Simulation summary

Task: estimate the MS2 result for parascandolaite (KMgF3).
Answer: atomic volume 13 Å3/atom
Experiment gives KMgF3 (Pm-3m) a volume of 12.70 Å³/atom (diffraction).

Task: estimate the PBE result for Ni31Si12 (space group P321).
Answer: a 6.672 Å and length of lattice vector c 12.301 Å
Experimentally, Ni31Si12 (P321) has a = 6.667, c = 12.277 Å (γ, Ni31Si12 type).

Task: estimate the vdW-DF2 result for monoclinic K3SmAs2S8 (space group C2/c, No. 15).
Answer: a 10.624 Å, unit-cell parameter b 19.367 Å, length of lattice vector c 8.922 Å and β 115.94 deg

Q: What does revPBE+D3 give for chalcopyrite AgGaS2 (space group I-42d)?
A: The a is 5.725 Å and the length of lattice vector c is 10.252 Å.
Experimentally, AgGaS2 (I-42d) has a = 5.763, c = 10.313 Å (single crystal, 298 K, X-ray diffraction).

Task: estimate the LAK result for YbP (space group Fm-3m).
Answer: spin magnetic moment μ_S on the ytterbium atom 0.67 μ_B
Measurements on it find an ordered moment of 0.79 μB (for Yb).

Q: What does OFR2 give for rutile NiF2 (space group P4_2/mnm, No. 136)?
A: The calculated minimum direct band gap is 2.18 eV.
Experimentally, it has a band gap of 9.0 eV.

Task: estimate the r²SCAN result for PdH (space group Fm-3m).
Answer: cohesive energy (E_c) 3.27 eV/atom
In experiments on it, the cohesive energy is 3.29 eV per atom.

Q: What does revPBE+D3 give for NaCl-type LaS (remark: without LO-TO splitting)?
A: The highest phonon wavenumber at q = 0 (without LO–TO splitting) is 273 1/cm.

Q: What does r2SCAN+rVV10 give for β-FeSO4?
A: The spin magnetic moment μ_S on the iron atom is 3.38 μ_B.
Measurements on FeSO4 (orthorhombic, Cmcm) find an ordered moment of 4.1 μB (for Fe, 4.2 K).

Task: estimate the revTPSS result for benitoite-type BaTiSi3O9.
Answer: formation enthalpy -3.0 eV/atom

Task: estimate the optB86b-vdW result for vulcanite CuTe (space group Pmmn).
Answer: atomic volume 23 Å3/atom
In the lab, CuTe (Pmmn) shows a volume of 22.45 Å³/atom (diffraction).

Task: estimate the B3LYP result for InSb.
Answer: a 6.662 Å
In the lab, it shows a = 6.478 Å (diffraction).

Task: estimate the vdW-DF2 result for orthorhombic Al2W3O12.
Answer: formation enthalpy -2.8 eV/atom

Q: What does HSEsol give for cubic Eu (space group Im-3m, No. 229)?
A: The characteristic Debye temperature Θ is 123 K.
As measured, Eu (phase not stated) has a Debye temperature of 118 K (from elastic constants, value at 0 K).

Task: estimate the optB86b-vdW result for orthorhombic Re2P (space group Pnma, No. 62).
Answer: single-crystal elastic constant C33 512 GPa, single-crystal elastic constant C44 212 GPa and single-crystal elastic constant C66 179 GPa

Q: What does r2SCAN+D4 give for alpha-As2Te3 (space group C2/m)?
A: The compression modulus is 24 GPa.
As measured, As2Te3 (C2/m) has a bulk modulus of 24 GPa (powder, high-pressure X-ray diffraction).